Computed values

Crystal  Space group  System  Functional  Remark  Result  expt.
Na2Mn2AsBi  P4mm  -  DFT (r2SCAN)  doubtful: it includes the strain energy of another functional's geometry  formation energy from the elements -0.36 eV per atom  -
Zr3Al3C5  P63/mmc  -2.4% biaxial strain in the (11-20) plane  DFT (PBEsol)  -  mean atomic volume 11.6 A^3/atom  -
CoPdOS  R3m  -  DFT (r2SCAN)  doubtful  near-Fermi-level density of states (DOS, window half-width ≈ 0.2 eV) 0.240 states/eV per atom  -
dolomite-type CdMgC2O6  R-3  under +1.8% shear between [1-100] and [0001]  GLLB-SC  doubtful  directionally averaged hole effective mass (harmonic mean) 3.526 mₑ  -
Zr2GeSiO8  I-4  -1% isotropic strain within the (001) plane  CHGNet 0.3.0 (machine-learned potential)  -  mean atomic volume 10.4 A^3/atom  -
Ga3AlP2As2  Pm  -0.8% biaxial strain in the (001) plane  DFT (LDA)  -  theoretical bandgap energy 1.15 eV  -
MnP-type palladium monosilicide  -  -  PET-OMat-S (machine-learned potential)  -  mean atomic volume 15.1 A^3/atom  volume = 14.51 Å³/atom (diffraction)
FeLi2CsO3  Pmmn  -  DFT (r2SCAN)  -  largest atomic spin magnetic moment 3.910 μB  -
GeSi4C5  R3m  -  GFN1-xTB (tight binding)  -  mean atomic volume 11.5 A^3/atom  -
In3Cu4ScO8  C2/m  -0.8% isotropic strain within the (001) plane  DFT (PBE)  doubtful  directionally averaged hole effective mass (harmonic mean) 3.493 mₑ  -
HgCdSSe  P3m1  -  RPBE  without LO-TO splitting  highest-frequency Γ mode without LO–TO splitting 233 1/cm  -
Hg2Zn6S7Se  P3m1  +1% biaxial strain in the (11-20) plane  DFT (PBE)  -  lattice constant a 3.974 Å; cell parameter along the c axis 26.42 Å; D_calc 5.087 g/cm³; average nearest-neighbour interatomic distance 2.398 Å; shortest S–neighbor distance in the first coordination shell 2.357 Å; first-shell S bond distance (max.) 2.569 Å  -